crystal & symmetry & system & lab value & method & remark & result \\
\hline
ordered SnS$_{0.5}$Se$_{1.5}$ & No. 156 & - & - & r2SCAN+D3(BJ) & - & E$_{form}$ -0.18 eV/atom \\
Fe$_2$B (iron hemiboride) & No. 140 & +1.2% biaxial strain in the (001) plane & unstrained Fe2B (tetragonal CuAl2-type, I4/mcm): ordered moment 1.9 μB (for Fe); unstrained Fe2B (tetragonal, I4/mcm): magnetic anisotropy constant -0.43 MJ/m³ (293 K) & DFT (PBEsol) & - & DOS within ~0.2 eV of E$_F$ 0.837 states/eV per atom; spin polarisation in the vicinity of the Fermi level -10.74 %; maximum spin magnetic moment on a single atom 1.734 μ_B; magnetocrystalline anisotropy K per atom (K > 0 for an easy axis) 0.018 meV per atom; magnetocrystalline anisotropy energy density (positive for an easy axis) 0.325 MJ/m³; element-resolved orbital moment for the most magnetic element 0.040 μ_B \\
Zr$_4$Hf$_5$Ti$_3$V$_4$ & No. 107 & - & - & PET-OMat-S (machine-learned potential) & without LO-TO splitting & maximum zone-center phonon frequency (no LO-TO splitting) 203 1/cm \\
AgInMnTe2 & I-4m2 & - & - & DFT (r2SCAN) & doubtful & conduction-band effective mass 0.36 m_0 \\
Au$_6$Si & No. 148 & - & - & DFT (PBEsol) & - & cell volume per atom 16.8 Å3/atom \\
Ca$_4$Ni$_4$Si$_3$Ge & No. 146 & +3% biaxial strain in the (0001) plane & - & DFT (r2SCAN) & - & cell volume per atom 19.8 Å3/atom \\
SnH$_3$BCl$_5$NSi & No. 11 & - & - & HSE06+D3(BJ) & - & calculated electronic band gap 6.20 eV \\
BaAlO$_3$ & No. 221 & - & - & TPSS & - & DOS within ~0.2 eV of E$_F$ 0.967 states/eV per atom \\